Calculated properties

PBEsol run on Cu3Au4(100) surface (space group I4/mmm, #139), 4.4 Å film (remark: doubtful) finished: density of states within about 0.2 eV of the Fermi level = 0.372 states/eV per atom
optB86b-vdW run on GaPdNb(110) surface (space group I4mm, #107), 12.3 Å film finished: theoretical band gap = 0.00 eV
PBEsol run on Fe2AlB2 (space group Cmmm) finished: density of states within about 0.4 eV of the Fermi level = 0.478 states/eV per atom, spin polarisation near the Fermi level = -7.67 %, largest spin moment on one atom = 1.259 μB; vs measured: ordered moment = 1.22 μB (for Fe, 5 K, SQUID saturation magnetization per Fe atom)
PBEsol run on RhIr2Mg6 (space group P-3m1, #164) (remark: without LO-TO splitting) finished: highest zone-center phonon frequency = 350 cm-1
PBEsol run on HgCu2GeSe2Te2 (space group C2, #5), point defect Au_Hg, 1 in 4 finished: density of states within about 0.4 eV of the Fermi level = 0.261 states/eV per atom
HSE06 run on γ-Nb4N3, point defect Hf_Nb (5-fold site), 1 in 20 finished: density of states within about 0.4 eV of the Fermi level = 0.311 states/eV per atom
LDA run on In2Ag2GeO6 (space group C2/m, #12) (remark: doubtful: it includes the strain energy of another functional's geometry) finished: formation energy = -1.40 eV/atom
PET-OMat-S (machine-learned potential) run on NiFe2Mn (space group P-6m2, #187) (remark: without LO-TO splitting) finished: highest zone-center phonon frequency = 286 cm-1